Crystal	Symmetry	Case	expt.	Functional	Result
AlN (aluminum nitride)	-	-	-	derived from r2SCAN and from AFQMC on cohesion (with the RPA's size correction)	cohesive energy per unit volume (AFQMC) 0.5617 eV/Å³
HfSnF6	Fm-3m	-	-	DFT-r2SCAN	theoretical density 4.00 g/cc; energy relative to competing phases 75 meV atom⁻¹; atomization energy per atom 5.24 eV/atom
K<sub>2</sub>NaInSb<sub>2</sub>	Cmce, #64	-	-	r2SCAN+rVV10	net magnetic moment μ 0.00 Bohr magnetons per atom
LaIn2Br5	Pnma	-	-	DFT-r2SCAN	volume 33.1 Å³/atom
MnOs	P-6m2, #187	-	-	DFT-r2SCAN	theoretical density 14.87 g/cc; energy relative to competing phases 115 meV atom⁻¹; atomization energy per atom 5.63 eV/atom; total density of states (TDOS) at E<sub>F</sub> 0.75 per eV per atom
FeCoB	Ima2, #46	(121) surface plane	-	DFT-r2SCAN	E<sub>surf</sub> 2.61 J m-2
Sr<sub>3</sub>AlO<sub>4</sub>F	I4/mcm, #140	-	-	DFT-HSE06	computed E<sub>g</sub> (direct) 6.30 eV
CaTh3N4	Pm-3m	-	-	r2SCAN+rVV10, quasi-harmonic to first order	α<sub>V</sub>/3 at room temperature (r2SCAN) 6.6 ppm/K; average linear thermal expansion coefficient from 300 to 1000 K calculated with r2SCAN 7.2 ppm/K; thermodynamic Gruneisen parameter γ<sub>th</sub> at room temperature from the r2SCAN meta-GGA 1.53; α<sub>V</sub> B<sub>T</sub> (300 K, r²SCAN) 3.38 MPa/K
BiNiO<sub>3</sub> (bismuth nickelate)	P2<sub>1</sub>/c, #14	-	-	DFT-r2SCAN	theoretical density 9.32 g/cc; energy relative to competing phases 36 meV atom⁻¹; atomization energy per atom 4.23 eV/atom; total density of states (TDOS) at E<sub>F</sub> 0.03 per eV per atom
Ba<sub>2</sub>Bi<sub>2</sub>O<sub>5</sub>	P2<sub>1</sub>/c, #14	-	-	DFT-r2SCAN	volume 18.9 Å³/atom
CrB<sub>2</sub> (chromium diboride)	R-3m, #166	-	CrB2 (P6/mmm): bulk modulus 240.2 GPa (single crystal, 300 K, rectangular parallelepiped resonance)	DFT-r2SCAN	bulk modulus K 281 GPa
B33 HfNi	-	no spin	-	DFT-r2SCAN	theoretical density 12.32 g/cc; atomization energy per atom 6.01 eV/atom; total density of states (TDOS) at E<sub>F</sub> 0.561 per eV per atom